- HfTiO4 in P-4m2: DFT-PBEsol volume per atom 10 Å³ per atom
- KCeRu₂O₆ in P4/mmm, No. 123: LAK (remark: doubtful: the cells may be in different spin or electronic states, so their differences needn't come from the stated change) average DOS within approximately ±0.2 eV of the Fermi level 0.699 states/eV per atom
- Ru₅Cu₂Ni in R-3m, No. 166: DFT-PBEsol average DOS within approximately ±0.2 eV of the Fermi level 1.255 states/eV per atom, spin polarization around the Fermi energy 8.60 %, maximum site-projected spin moment 0.610 μB
- Mg2CdPbSeTe3 in Pm: rSCAN conduction-band effective mass 0.27 m₀
- indium monoxide in Immm, No. 71: DFT-PBEsol vt (polycrystal) 2.023 km/s, elastic Debye temperature θD 258.6 K
- cerium fluorosulfide in P6₃/mmc, No. 194: DFT-PBEsol volume per atom 18 Å³ per atom; vs experiment: CeSF (P4/nmm): volume 18.45 Å³/atom (diffraction)
- NbW₃S₇Se in P3m1, No. 156, +1.5% biaxial strain in the (0001) plane, other dimensions held: GFN1-xTB (tight binding) average DOS within approximately ±0.4 eV of the Fermi level 0.308 states/eV per atom
- MnCo₂Pt₅Ni₂ in P2/m, No. 10: PBEsol+SOC magnetic moment 1.0 Bohr magnetons per atom
- MnB4 in Immm, +1.5% shear strain between [001] and [100]: SevenNet-l3i5 (machine-learned potential) strain energy 0.843 meV/atom, shearing stress (τ) 2.443 GPa
- KLaTi₂O₆ in Amm2, No. 38, started as Cm: DFT-PBEsol (remark: without LO-TO splitting) highest optical phonon frequency at Γ 736 1/cm
- Cs2Lu2Bi2S in I4/mmm: BLYP average DOS within approximately ±0.2 eV of the Fermi level 0.283 states/eV per atom
- ZrPo in P6₃/mmc, No. 194, +1.5% uniaxial strain along [1-100]: r²SCAN+SOC (remark: doubtful) mean carrier speed at the Fermi energy 3.462 10⁵ m/s
- V₂ZrTiSi₄ in Pm, No. 6: DFT-r2SCAN ⟨d⟩ from the V site to its 7 NNs 2.608 angstrom
- H2Mn2O3 in P-3m1: rev-vdW-DF2 (remark: not the ground state) E_f -1.2 eV atom⁻¹
- Y3Te2S2 in C2/m: MACE-MPA-0 (machine-learned potential) volume per atom 30 Å³ per atom
- ScInTe₃ in Cmc2₁, No. 36, -1.5% uniaxial strain along [100]: M08-HX calculated minimum direct band gap 3.704 eV
- FePt₅ in Cmmm, No. 65, spins ferromagnetic: DFT-r2SCAN calculated energy band gap 0.0 eV
- Nb₄ReMo in Cmmm, No. 65, at 4.5 GPa: DFT-PBEsol volume per atom 16 Å³ per atom
- Cs₄Au₂AsP in Amm2, No. 38: TASK calculated energy band gap 1.7 eV
- Ba2YNbO6 in Fm-3m, +2.4% biaxial strain in the (001) plane: DFT-r2SCAN strain energy 15.86 meV/atom, average in-plane normal stress (+ tensile, − compressive) 6.944 GPa
- C4H10Cl2N10Zn in C2/c, at 16 GPa: r²SCAN+rVV10 volume per atom 8 Å³ per atom; vs experiment: C4H10Cl2N10Zn (C2/c) at ambient pressure: volume 11.06 Å³/atom (120 K, diffraction)
- TaRh in Pmma: v2-sregTM average DOS within approximately ±0.4 eV of the Fermi level 0.819 states/eV per atom
- Ir4AgCu in Amm2, +2.4% uniaxial strain along [010]: DFT-PBEsol average DOS within approximately ±0.2 eV of the Fermi level 1.334 states/eV per atom, strain energy 7.053 meV/atom, stress along the uniaxial loading direction (positive for tension) 5.832 GPa
- Mn₇Fe₂O₆ in C2/m, No. 12: DFT-HSE06 (remark: doubtful: the run may have ended in a false, metastable or unconverged electronic or spin state) magnetic moment 2.2 Bohr magnetons per atom